crystal, symmetry, functional, mean atomic volume [A^3/atom], observed
AgLuTe₂, P3m1, DFT-HSE06, 31, -
iron trialuminide, P6₃/mmc, DFT-PBEsol, 14, -
NaSbO, P2₁/m, DFT-r2SCAN, 19, -
K₂Cu₉S₆, P-31m, DFT-r2SCAN, 25, -
Gd6FeSb2, P-62m, DFT-PBE, 28, -
diborane, C2/m, r2SCAN+D4, 9, B2H6 (P21/c): volume 9.92 Å³/atom (diffraction)
Ni2Ge, P-62m, DFT-r2SCAN, 12, -
Os₂HfGe, Fm-3m, DFT-r2SCAN, 15, -